Computed values

Crystal & Space group & System & experiment & Method & Remark & Result \\
\hline
As2I2F11 & C2 & - & - & vdW-DF2 & - & energy of formation -1.69 eV per atom \\
WC-type MoN & P-6m2 & -3% (10-10) biaxial strain, out-of-plane dimension fixed & - & SevenNet-0 (machine-learned potential) & - & lowest optical phonon at the zone centre (negative if imaginary) 321.5 cm⁻¹ \\
rhombohedral ZnHgSeTe & R3m & ε_[0001] = -2%, uniaxial & - & Stillinger-Weber (force field) & - & lowest optical phonon at the zone centre (negative if imaginary) 56.58 cm⁻¹ \\
monoclinic Ga$_{8}$Te$_{3}$Se$_{3}$S$_{2}$ & Pm & - & - & PBE+D3(BJ) & - & volume 25.8 Å³ per atom \\
orthorhombic Al$_{5}$B$_{2}$P$_{7}$ & Imm2 & under biaxial strain of +3% in the (001) plane & - & PBEsol & - & lattice constant a 3.740 Å; lattice constant b 26.50 Å; lattice constant c 5.141 Å; density 2.433 g/cm³; mean distance to the nearest neighbour 2.201 Å; shortest distance from B to its first shell of neighbours 2.011 Å \\
Ba2FeTeO6 & Fm-3m & - & - & PBEsol & - & Poisson's ratio (Hill average) 0.279; longitudinal speed of sound in a polycrystal 5.996 km/s; transverse speed of sound in a polycrystal 3.320 km/s; elastic Debye temperature 461.0 K \\
cubic Ca$_{3}$NAs & Pm-3m & - & Ca3NAs (Pnma): volume = 21.59 Å³/atom (diffraction) & LDA & - & volume 20.4 Å³ per atom \\
In2Ga2P3As & Pm & - & - & PBEsol & doubtful: the gap is so narrow that the bands may be inverted & mean electron mass 0.05 electron masses \\
cubic TlCu$_{2}$Lu & Fm-3m & - & - & vdW-DF-cx & - & density of states within about 0.2 eV of the Fermi level 0.306 states/eV per atom; mean Fermi velocity 7.985 10⁵ m/s; shear modulus (Hill average) 45.15 GPa; Young's modulus (Hill average) 118.8 GPa; elastic constant C11 139.0 GPa; elastic constant C12 91.40 GPa \\
tetragonal SnTiSr$_{2}$O$_{6}$ & I4/m & at the lattice parameters of Sr$_{2}$ZrSnO$_{6}$ & - & PBE & - & mean distance to the nearest neighbour 2.170 Å; mean distance from the Ti site to its 6 nearest neighbours 2.022 Å \\
2H-WSe2 & P63/mmc & -3.6% biaxial strain in the (0001) plane & - & optB88-vdW & - & energy relative to the unstrained cell 40.23 meV/atom; mean in-plane stress, positive in tension -8.831 GPa \\
Y4MgZnSe8 & F-43m & at 1 GPa & - & PBE & - & volume 27.4 Å³ per atom \\
PbCd4Se5 & Imm2 & - & - & MACE-MPA-0 (machine-learned potential) & - & energy of formation -0.57 eV per atom \\
hexagonal TaMoP2Cl2 & #187 & - & - & LDA & doubtful: it includes the strain energy of another functional's geometry & energy of formation -0.58 eV per atom \\
B2 FeCo & Pm-3m & under biaxial strain of +2% in the (001) plane & unstrained FeCo (Pm-3m): volume = 11.66 Å³/atom (diffraction) & PBE & - & volume 11.7 Å³ per atom \\
monoclinic BiCs & P2$_{1}$/c & - & - & HSE06 & - & calculated band gap 0.73 eV \\